* 4H-germanium: PET-MAD-S 1.6 (machine-learned potential) volume per atom 23.0 Å³/atom [measured: Ge (Fd-3m): volume 22.64 Å³/atom (298 K, diffraction)]
* ordered Mg0.5Zn0.5Si0.5Ge0.5O3 [R3, no. 146], biaxially strained by -3% in the (0001) plane: PBE avg. in-plane stress (+ = tension) -15.52 GPa
* calcium dichloride [Fm-3m, no. 225]: PBEsol bulk modulus K 44 GPa
* CoMo2NiSi8 [P2/m, no. 10]: PET-OMat-S (machine-learned potential) volume per atom 14.4 Å³/atom
* alumotantite (aluminum orthotantalate), +1% (010) biaxial strain, out-of-plane dimension fixed: PBEsol strain energy per atom 3.248 meV/atom, avg. in-plane stress (+ = tension) 5.601 GPa
* WC-type molybdenum monophosphide, +1.12% shear deformation between [1-100] and [11-20]: PBE lowest Γ-point phonon frequency excluding acoustic modes (imaginary reported as negative) 393.5 1/cm
* Co3RuSi4 [R3, no. 146], biaxially strained by +1% in the (0001) plane: MACE-MPA-0 (machine-learned potential) volume per atom 11.6 Å³/atom
* Ag3Al [Fm-3m, no. 225]: LDA theoretical density 9.231 g/cc, average distance from each atom to its closest neighbor 2.736 angstrom, unit-cell parameter a 6.319 angstrom, average nearest-neighbor distance at the 8-coordinate Ag site 2.736 angstrom [measured: Ag3Al (Mn type (cP20), P4332): density 8.7 g/cm³]
* Bi2GaTl [P4/mmm, no. 123], pressure: 6 GPa: PET-MAD-S 1.6 (machine-learned potential) volume per atom 25.8 Å³/atom
* BaMn2O9Ti2 [Pmmn, no. 59]: r2SCAN net magnetization 0.43 μB per atom
* Mg5O7Zn2 [C2/m, no. 12], +3% (100) biaxial strain, out-of-plane dimension fixed: PBEsol (remark: doubtful) direction-averaged hole mass mh (harmonic mean) 1.432 m_0
* elemental silicon-III: LDA bulk modulus K 93 GPa [measured: bulk modulus 117 GPa (Si-III (bc8), pressure derivative fixed at 5, compression)]
* ordered InSe0.5S0.5 [P-6m2, no. 187], biaxially strained by -0.8% in the (0001) plane: PBE+D3 conduction-band effective mass 0.11 m_0
* Ba3Ti2SnO9 [Cmmm]: PBE (remark: doubtful) direction-averaged hole mass mh (harmonic mean) 1.268 m_0
* AuBiCl4 [C2/m]: PBE+rVV10L conduction-band effective mass 0.71 m_0
* Ca5OSe4 [I4/mmm, no. 139]: SevenNet-l3i5 (machine-learned potential) formation energy per atom -2.07 eV/atom